First-principles data

* sillimanite (Al2SiO5), +1.6% biaxial strain in the (100) plane: MACE-MPA-0 (machine-learned potential) cell volume per atom 10.9 Å³/atom; vs experiment: unstrained Al2SiO5 (Pnma): volume 10.35 Å³/atom (diffraction)
* Sr3SiSe (P3m1), at 4 GPa: DFT (PBE) cell volume per atom 30.6 Å³/atom